Formula & Symmetry & System & measured & Method & Theoretical energy gap [eV] \\
\hline
Ba2SSe & R-3m & - & - & N12-SX & 3.04 \\
In2BiSbS4 & P2/m & - & - & hybrid DFT (HSE06) & 0.00 \\
zirconium vanadium nitride (ZrVN) & P3m1 & - & - & DFT (r2SCAN) & 0.00 \\
M-YTaO4 & C2/c & +3% uniaxial strain along [100] & unstrained YTaO4 (C2/c): band gap 5.0 eV (transmittance) & DFT (r2SCAN) & 4.76 \\
La-Lu-Zn compound LaLu2Zn & P4mm & - & - & HSE03+SOC & 0.00 \\
tantalum aluminum carbide (Ta2AlC) & R3m & cell parameters taken from Ta2InC & unstrained Ta2AlC (211 MAX phase, P63/mmc): band gap 0 eV (a metal, no gap) & DFT (r2SCAN) & 0.00 \\
barium strontium oxide (Ba3SrO4) & Pm-3m & shear strain of +3% between the [110] and [001] directions & - & ωB97X & 8.37 \\
C2GeSi & P-4m2 & - & - & DD-r2SCANH & 2.55 \\
tantalum gallium silicide (Ta4GaSi) & I422 & cell parameters taken from Zr4GaSi & - & WC & 0.00 \\
Hf2Ru & I4/mmm & on the lattice of Ti2Ru & - & hybrid DFT (HSE06) & 0.00 \\
Pb2Hg2Se3Te & P3m1 & - & - & N12-SX & 0.64 \\
gallium aluminum nitride (GaAl2N3) & P3m1 & -2% uniaxial strain parallel to [0001] & GaAl2N3 (alloy, P63mc): band gap 4.87 eV (film, optical transmittance and reflectance) & hybrid DFT (HSE06) & 4.35 \\
CsInO4RbTl & P2/m & - & - & r2SCAN50 & 5.34 \\
calcium tin nitride (Ca4SnN4) & P-1 & - & - & r2SCAN+rVV10 & 1.58 \\
2H-SiC & P63mc & +4.5% shear strain between [11-20] and [1-100] & unstrained SiC (2H, P63mc): band gap 3.33 eV (indirect) & DFT (r2SCAN) & 2.44 \\
cesium lithium iodide (CsLiI2) & P4/nmm & - & - & DFT (PBEsol) & 3.54 \\